Calculated properties

chalcopyrite copper aluminum ditelluride
functional: DFT-PBEsol
remark: without LO-TO splitting
highest optical phonon frequency at Γ: 323 cm⁻¹

Al2As7Ga6P [#156]
functional: DFT-PBEsol
a-axis lattice constant: 3.977 Å
length of lattice vector c: 26.19 Å
density: 4.757 g/cm3
mean NN distance: 2.434 Å

CdPb3Se3Te [#8]
functional: DFT-PBEsol
remark: doubtful
K0: 36 GPa

O8Si3Sn [#156]
functional: MACE-MPA-0 (machine-learned potential)
ΔEf: -2.50 eV atom⁻¹

PdTe2 [P-3m1], -2% biaxial strain in the (0001) plane
functional: PET-OMAD-S (machine-learned potential)
remark: without LO-TO splitting
highest optical phonon frequency at Γ: 183 cm⁻¹

BaMn2O6Sr [#225]
functional: DFT-PBEsol
remark: not the ground state
V/N: 11.3 Å³/atom

Ga3InSe2Te2 [#156], (0001) in-plane biaxial strain of -0.8%
functional: PBE+D3(BJ)
out-of-plane strain normal to (0001): 0.448 %

AsGeMgP [#160]
functional: PET-MAD-S 1.6 (machine-learned potential)
ΔEf: -0.19 eV atom⁻¹

MgSe3Zn2 [#156]
functional: DFT-r2SCAN
K0: 59 GPa

Ga2BAl3N6 [P31m]
functional: revPBE
harmonic average of the effective mass of holes over crystal directions: 0.592 m_e

AlGaN2 [#166]
functional: PET-MAD-S 1.6 (machine-learned potential)
V/N: 8.8 Å³/atom

Bi2I2SbV [#187]
functional: DFT (LDA)
net spin moment: 0.32 μ_B/atom

Ru2S2SeSn [#7], (010) in-plane biaxial strain of +2%
functional: DFT-PBE
V/N: 18.7 Å³/atom

SnTe (tin telluride) [#63], -1.5% strain along [100], no Poisson relaxation
functional: rev-vdW-DF2
remark: doubtful
DOS near EF (about ±0.2 eV): 0.045 states/eV per atom

PdSi2Zr [#26]
functional: DFT-PBE
V/N: 16.6 Å³/atom

CoLiOSe [#160], at p = 1.5 GPa
functional: DFT-PBEsol
remark: without LO-TO splitting
highest optical phonon frequency at Γ: 407 cm⁻¹

WP (tungsten phosphide) [#187], (0001) in-plane biaxial strain of -1.5%
functional: DFT-PBEsol
remark: without LO-TO splitting
highest optical phonon frequency at Γ: 418 cm⁻¹

SSeV [#156], same cell size and shape as MoSSe
functional: PBE+D3(BJ)
mean NN distance: 2.402 Å
avg. NN distance at the V site (6 neighbors): 2.415 Å

Ga3P2Sb [#156]
functional: DFT-PBEsol
V/N: 22.7 Å³/atom

HfS4V [#12], ferromagnetic
functional: DFT-PBE
remark: doubtful: it includes the strain energy of another functional's geometry
ΔEf: -1.15 eV atom⁻¹

HfSn3O8 [P2/m]
functional: DFT-PBEsol
a-axis lattice constant: 4.791 Å
unit cell dimension b: 3.206 Å
length of lattice vector c: 9.578 Å
density: 7.480 g/cm3
mean NN distance: 2.070 Å
conventional unit cell angle β: 90.22 degrees

Pt2Si [I4/mmm]
functional: DFT-PBE
DOS near EF (about ±0.2 eV): 0.254 states/eV per atom
mean Fermi speed: 10.46 10⁵ m/s
ħω_p (directional average): 7.047 eV
intraband plasma energy for polarisation parallel to the basal plane: 5.907 eV
ħω_p,c: 8.899 eV
direction-averaged ρλ: 11.24 10⁻¹⁶ Ω m²

rutile hafnium oxide [#136]
functional: PET-OMat-S (machine-learned potential)
V/N: 12.7 Å³/atom
experiment: HfO2 (P21/c): volume = 11.53 Å³/atom (diffraction)

CuIn4 [#139], uniaxial strain ε = +2% along [001]
functional: PET-MAD-S 1.6 (machine-learned potential)
remark: doubtful: it relaxed to a cell whose proportions differ from the given one's by over 8%
strain energy: 0.577 meV/atom
longitudinal stress in uniaxial tension (+) or compression (−): 0.472 GPa